When NbCoO₄ [C2/m] is calculated with DFT (r2SCAN), the volume is 12 Å³ per atom. Measurements on it find a volume of 11.76 Å³/atom (diffraction).
When AlFeMn₂Zr₂ [Cmcm] is calculated with DFT (r2SCAN), the volume is 16 Å³ per atom.